Simulation summary

## delafossite ScAgO2
B3PW91 results
calculated direct band gap: 4.545 eV

## C4H8N2O2Se in #2, under biaxial strain of -0.5% in the (010) plane
HSE06+D3 results
calculated direct band gap: 3.525 eV
orientationally averaged effective hole mass (harmonic average): 3.616 m_0
mean in-plane normal stress in the tension-positive convention: -0.052 GPa

## I2Br in C2, -1% uniaxial strain along [100]
DD-r2SCANH results
remark: doubtful: differences from other cells or methods may come from unequal k-meshes, smearings or other settings
calculated direct band gap: 2.485 eV

## 2H-ScCuO2 in #194, +3.6% [1-100]/[11-20] shear strain
HSE06 hybrid DFT results
calculated direct band gap: 3.790 eV
E(ε) − E(0): 4.058 meV per atom
τ_shear: 2.798 GPa
experiment: unstrained ScCuO2 (3-layer polytype, R-3m): optical gap 3.88 eV (powder, UV-vis absorption spectra)